Computed values

DFT-r2SCAN gives GaAg3 (Pm-3m) (biaxially strained by -1.6% in the (111) plane) a lowest optical-branch frequency at the BZ center (negative for an imaginary mode) of 82.23 cm^-1.

OFR2 gives hexagonal MoP an atomic volume of 14 Å3/atom. As measured, it has a volume of 14.35 Å³/atom (diffraction).

LAK gives HfSiC2 (R3m) (remark: doubtful) an electron band mass of 0.69 m0.

DFT-HSE06 gives TiP4 (C2/m) (in the VP4 lattice) a density of states N(E) averaged over approximately EF ± 0.2 eV of 0.334 states/eV per atom.